Calculated properties

At the DFT-LDA level, Ga1 In1 N4 Y2 [P-42m] shows a computed width of the largest electronic gap close to E_F of 0.385 eV and a computed energy gap between occupied and unoccupied states of 0.385 eV.

At the DFT-LDA level, a neutral vacancy on the As sublattice (site 4 of 4) in As4 Ga5 P1 [Cm] (supercell of 30 atoms) shows a computed width of the largest electronic gap close to E_F of 0.428 eV and a computed energy gap between occupied and unoccupied states of 0.000 eV. When undoped GaP0.2As0.8 (alloy, F-43m) is measured, the band gap is 1.65 eV (300 K, direct, electroreflectance).

At the DFT-LDA level, a neutral native Mg interstitial in Hg1 Mg2 Te5 Zn2 [Cm] (supercell of 30 atoms) shows a computed width of the largest electronic gap close to E_F of 0.382 eV and a computed energy gap between occupied and unoccupied states of 0.382 eV.

According to HSE03, an In atom occupying a Sn lattice site in O6 Si2 Sn1 [C2] (substitution level 1/4) has a computed width of the largest electronic gap close to E_F of 4.437 eV, a computed energy gap between occupied and unoccupied states of 0.000 eV, a total magnetic moment per cell of 1 Bohr magnetons and a largest on-site spin moment of 0.141 Bohr magnetons.

According to optB88-vdW, In2O3 [R3m] has a computed width of the largest electronic gap close to E_F of 0.632 eV and a computed energy gap between occupied and unoccupied states of 0.632 eV. Measurements on In2O3 (Ia-3) find an optical gap of 3.7 eV.

According to PBEsol0, Ga1 La1 Te3 [P3m1] has a computed width of the largest electronic gap close to E_F of 1.460 eV and a computed energy gap between occupied and unoccupied states of 1.460 eV.

At the DFT (PBE) level, neutral Ca on the Mg site in Ca1 Mg3 O8 [R-3] (supercell of 24 atoms) shows a computed width of the largest electronic gap close to E_F of 3.264 eV and a computed energy gap between occupied and unoccupied states of 3.264 eV.

According to rev-vdW-DF2, an I atom occupying a Se lattice site in B1 lead selenide (dopant: I, 12.5%) has a computed width of the largest electronic gap close to E_F of 0.275 eV and a computed energy gap between occupied and unoccupied states of 0.000 eV. In experiments on undoped PbSe (Fm-3m), the band gap is 0.27 eV (powder, diffuse reflectance).